Task: estimate the DFT (PBEsol) result for cubic scandium monobismuthide [Fm-3m] (using the ScSb cell parameters).
Answer: single-crystal elastic constant C44 21.86 GPa, Poisson's ratio from the Hill-averaged bulk and shear moduli 0.304, longitudinal wave velocity of the polycrystalline aggregate 4.072 km s⁻¹, transverse elastic wave velocity in the polycrystal 2.160 km s⁻¹ and Debye characteristic temperature from elastic data 247.2 K

Q: What does PBE+D3(BJ) give for rhombohedral MoSeTe [R3m]?
A: The minimum optical phonon frequency ω_min at the Γ point (imaginary modes negative) is 138.5 1/cm.

Q: What does DFT (PBE) give for ZnAl2Se4 [Fmm2]?
A: The volume per atom is 24.7 Å³ per atom.
Experiment gives ZnAl2Se4 (I-4) a volume of 23.58 Å³/atom (diffraction).

Task: estimate the PET-OMat-S (machine-learned potential) result for trigonal CN2NbW2 [P3m1].
Answer: minimum optical phonon frequency ω_min at the Γ point (imaginary modes negative) 103.4 1/cm

Task: estimate the PBE0@PBE result for α-cristobalite SiO2 [P43212] (+1% uniaxial strain along [110]).
Answer: calculated E_gap 8.00 eV
Experimentally, unstrained SiO2 (phase not stated) has a band gap of 9.0 eV (indirect).

Q: What does SevenNet-l3i5 (machine-learned potential) give for HfWMo2N4 [C2/m] (+3% biaxial strain in the (001) plane)?
A: The volume per atom is 11.1 Å³ per atom.

Task: estimate the PET-OMat-S (machine-learned potential) result for orthorhombic MoRu3Si3Zr2 [Amm2] (remark: without LO-TO splitting).
Answer: maximum zone-center phonon frequency (no LO-TO splitting) 413 1/cm

Task: estimate the DFT (r2SCAN) result for monoclinic CGeSiSn [Cm] (5 GPa).
Answer: density of states within about 0.2 eV of the Fermi energy 0.280 states/eV per atom